According to r²SCAN, the (101) surface of SrNi4Ga2 [I4/mcm] (13.1 Å film) has a surface energy per unit area of 1.30 J m⁻². According to PET-OMat-S (machine-learned potential), Ag7Au2 [C2/m, monoclinic] has a formation enthalpy of -0.03 eV per atom. According to GGA-PBEsol, kotulskite (PdTe) [P63/mmc, hexagonal] has a cell volume per atom of 20.9 Å³/atom. As measured, PdTe (P63/mmc) has a volume of 21.17 Å³/atom (diffraction). At the r²SCAN level, a (001)-oriented surface of TaMo [Pmmm, orthorhombic] (11.4 Å thin film) shows a surface energy per unit area of 2.76 J m⁻². At the r2SCAN+rVV10 level, V3Zn2N [P4132, cubic] shows a cell volume per atom of 11.5 Å³/atom. According to TM, a Pt dopant on an Al site in CsCl-type RuAl (1-in-16 replacement) has a ΔE_sub of 1.84 eV. According to HISS, a (110)-oriented surface of AgAt [F-43m, cubic] (11.7 Å thin film) (remark: doubtful: the cells may differ in a second way, such as a distortion that only some of them made, so their differences needn't come from the stated change) has an ionization energy of 6.52 eV. At the SevenNet-l3i5 (machine-learned potential) level, InAl4AsSb4 [R3m, rhombohedral] shows a lowest zone-center optical phonon frequency (negative if imaginary) of 27.26 cm⁻¹. At the PET-OMat-S (machine-learned potential) level, BaAs2Te2Se6 [P-1, triclinic] shows a Voigt–Reuss–Hill shear modulus of 5.46 GPa, a Hill-averaged Young's modulus of 14.43 GPa, a Poisson's ratio (Voigt–Reuss–Hill average) of 0.322, a longitudinal acoustic velocity (polycrystalline average) of 2.122 km/s, a polycrystalline transverse sound velocity of 1.089 km/s and a Debye temperature from elastic constants of 112.8 K. At the r²SCAN level, a (100)-oriented surface of Sr2TeH2 [I4/mmm, tetragonal] (8.2 Å thin film) shows a surface energy per unit area of 0.84 J m⁻². According to r²SCAN, Pt substituting for Cu in ZrCuGe [P4/nmm] (1 in 8) has a ΔE_sub of -0.88 eV. According to MS1, P substituting for O (next to 2 Ru) in Ca2Ru2O7 [I41/amd] (1 in 28) (remark: doubtful: it includes the strain energy of another functional's geometry) has a ΔE_sub of 4.40 eV. At the r²SCAN level, a S dopant on a Te site (site 1 of 3) in Pt2Te3 [R-3m, rhombohedral] (S doping level: 4.17%) shows an a of 4.003 Å, a c of 53.43 Å, an average nearest-neighbor distance at the 3-coordinate dopant site of 2.509 Å and a per-atom volume change ΔV/V_0 of -0.852 %. At the SevenNet-0 (machine-learned potential) level, Sc3Rh2Pt [P4/mmm] shows a lowest zone-center optical phonon frequency (negative if imaginary) of 51.46 cm⁻¹. At the GGA-PBEsol level, MgZn4CdHg4Se4Te6 [P1, triclinic] shows a cell volume per atom of 29.2 Å³/atom. According to r²SCAN, the (101) surface of Y2Sb [P4/nmm] (11.7 Å film) has a surface energy per unit area of 1.33 J m⁻².